DFT results

Task: estimate the M06-SX result for K₃AuSn₄ (Pmmn) (at 2 GPa).
Answer: theoretical band-gap energy 0.9 eV

Q: What does DFT-PBEsol give for UNi₄In (F4̄3m)?
A: The theoretical band-gap energy is 0.0 eV.

Task: estimate the PBEsol+DMFT result for hexagonal MoSi₂ (under uniaxial strain of -3% in the [0001] direction).
Answer: theoretical band-gap energy 0.0 eV

Task: estimate the DFT-r2SCAN result for Be₃ZnSTe₃ (R3m).
Answer: theoretical band-gap energy 2.2 eV

Task: estimate the DFT-HSE06 result for Pb₄Cu₄TeSSe₄ (P1̄) (-1.2% (100) biaxial strain).
Answer: theoretical band-gap energy 0.3 eV

Task: estimate the HSEsol+SOC result for Zr3PdNiCuAl3 (P-6) (+1.5% biaxial strain in the (11-20) plane, other dimensions held).
Answer: theoretical band-gap energy 0.0 eV

Experimentally, GaP0.5As0.5 (alloy, F-43m) has a band gap of 2.0 eV (300 K).
Q: What does PBE0@PBE give for ordered GaP₀.₅As₀.₅ (P4̄m2)?
A: The theoretical band-gap energy is 2.6 eV.

In the lab, AgSbTe2 (Fm-3m) shows a band gap of 0.01 eV (very narrow gap, indirect).
Q: What does DFT-PBEsol give for AgSbTe₂ (Cmmm)?
A: The theoretical band-gap energy is 0.0 eV.